DFT results

zircon-type LuPO4 (space group I41/amd) / r2SCAN+rVV10 / lattice parameter along the a axis 6.769 Å / c-axis lattice parameter 5.947 Å [measured: a = 6.792, c = 5.955 Å (diffraction)]
HoVO4 (space group I41/amd) / vdW-DF2 / lattice parameter along the a axis 7.244 Å / c-axis lattice parameter 6.424 Å [measured: a = 7.121, c = 6.293 Å (diffraction)]